Calculations on a wurtzite ZnS(10-10) slab (16.2-Å-thick slab) with DFT (LDA) yield an average nearest-neighbor distance of 2.256 Å, a slab thickness d between the centres of the outermost atoms of 14.32 Å and a min. internuclear distance of 2.171 Å.

Calculations on SnNbTi$_{2}$Sr$_{4}$O$_{12}$ [I4/mmm, no. 139] with MACE-MPA-0 (machine-learned potential) yield a volume per atom of 13.0 Å³/atom.

With GFN1-xTB (tight binding), we obtain for diamond-cubic Ge [Fd-3m, no. 227] a volume per atom of 24.4 Å³/atom. Measurements on it find a volume of 22.63 Å³/atom (diffraction).

Calculations on a (010)-oriented surface of Ba6SiGeI4 [Fdd2] (7.1 Å thin film) with DFT-PBE yield an E$_{surf}$ of 0.24 J/m2.